First-principles data

Formula, Symmetry, Case, Theory, Result, expt.
BaRh2Zn, #160, -, DFT (r2SCAN), formation enthalpy -0.32 eV/atom, -
lakargiite (calcium zirconium oxide), -, -, MACE-MPA-0 (machine-learned potential), atomic volume 13.4 Å^3/atom, volume = 12.87 Å³/atom (diffraction)
tetragonal CsAgCl2, -, "neutral Ag vacancy, cell size N_atoms = 32", hybrid DFT (HSE06), calculated widest band gap in the vicinity of the Fermi level 2.945 eV; largest single-site spin moment (m_max) 0.101 μB, "CsAgCl2 (Cmcm): optical gap = 4.38 eV (powder, indirect, microcrystals grown with NaCl additive (Na/Ag = 0.5), Tauc plot)"
RbZn2BO3Cl2, #155, "Cd incorporated on the Zn sublattice, doped with 7.14% cadmium", hybrid DFT (HSE06), lattice parameter along the a axis 4.993 Å; c-axis lattice parameter 27.94 Å; average of the 3 shortest interatomic distances from the doping site 2.161 Å; per-atom volume change ΔV/V0 1.080 %, -